According to PBEsol, the (101) surface plane of Zr$_4$V$_3$CrAs$_4$ (Pm) has an E$_{surf}$ of 1.99 J/m2. According to r2SCAN, ZnGeN$_2$ (I$\bar{4}$2d) (spin-unpolarized) has an E$_{form}$ of -0.33 eV per atom. According to PBEsol, CoTi$_2$Se$_4$ (C2/m) has a net magnetization of 0.00 μ_B/atom. According to HSE06+D3, GeSb$_2$Se$_5$ (P2$_1$/m) has an E$_{form}$ of -0.27 eV per atom. At the r2SCAN+U level, Cr$_2$VO$_5$ (Cc) shows a density of 4.87 g/cm3 and a signed distance to the hull of all other phases (positive above) of 21 meV per atom. At the r2SCAN+rVV10 level, PtSbPS4 (C2/m) shows a theoretical minimum direct energy gap of 0.66 eV. At the r2SCAN level, YRh3In2 (P-3m1) shows an E$_{form}$ of -0.71 eV per atom. At the r2SCAN+rVV10 level, SiTe$_2$ (P2$_1$/c) shows a net magnetization of 0.00 μ_B/atom. According to r2SCAN+rVV10, Sr$_{12}$Pb$_4$Po$_3$Te$_{13}$ (Im$\bar{3}$m) has a density of 5.86 g/cm3, a signed distance to the hull of all other phases (positive above) of 32 meV per atom and a cohesive energy E$_c$ of 3.94 eV per atom. At the r2SCAN level, La$_2$PdIrO$_6$ (Pbca) shows an E$_{form}$ of -2.21 eV per atom. At the HSE06 level, Li$_{22}$Cu$_4$O$_{13}$ (I4/m) shows a theoretical band-gap energy of 3.90 eV. According to r2SCAN, Cu3AlO6 (Pmmn) has a volume per atom of 9.7 Å³ per atom. According to r2SCAN, BaSrZrO4 (C2/m) has a net magnetization of 0.00 μ_B/atom. At the r2SCAN level, ZnGeSiO$_5$ (Pnnm) shows a density of 4.37 g/cm3, a signed distance to the hull of all other phases (positive above) of 149 meV per atom and a cohesive energy E$_c$ of 5.12 eV per atom. At the r2SCAN level, Ba4CoS5 (Pmc21) shows a volume per atom of 29.4 Å³ per atom. At the r2SCAN level, face-centered cubic Gd shows a density of 7.50 g/cm3, a cohesive energy E$_c$ of 3.96 eV per atom and a D(E$_F$) of 0.961 per eV per atom. Experimentally, Gd (P63/mmc) has a cohesive energy of 400 kJ/mol (sublimation enthalpy). Experimentally, Gd (phase not stated) has a density of 7.9 g/cm³ (one of several solid forms). According to r2SCAN+U, MnFe$_3$F$_{10}$ (C2/m) has a bulk modulus K of 70 GPa. According to r2SCAN+U, NiGe(BO$_3$)$_2$ (R$\bar{3}$) (remark: the magnetic order is undecided) has a net magnetization of 0.20 μ_B/atom. According to r2SCAN, GdAl$_{22}$O$_{34}$ (P$\bar{1}$) has a bulk modulus K of 167 GPa. According to r2SCAN, MnNiAl$_2$ (P4/mmm) has a max. atomic moment of 3.05 Bohr magnetons, a saturation magnetic polarisation J$_s$ of 0.66 T, an abs(P(E$_F$)) of 6 % and a FM stabilisation energy against the most favourable competing order of 14 meV per magnetic atom. In experiments on Ni0.5Mn0.5Al (alloy, Pm-3m), the saturation moment per atom is 0.385 μB (4 K, vibrating sample magnetometry). According to r2SCAN, Ni$_2$Pd$_9$AlTe$_2$ (P4/mmm) has an E$_{form}$ of -0.30 eV per atom. At the r2SCAN+rVV10 level, ScAlNb2Te6 (Pmn21) shows a volume per atom of 27.3 Å³ per atom. At the r2SCAN level, Ca2SBr2 (R-3m) shows a net magnetization of 0.00 μ_B/atom. At the r2SCAN+rVV10 level, ZrW2N4 (P-31m) shows a net magnetization of 0.00 μ_B/atom.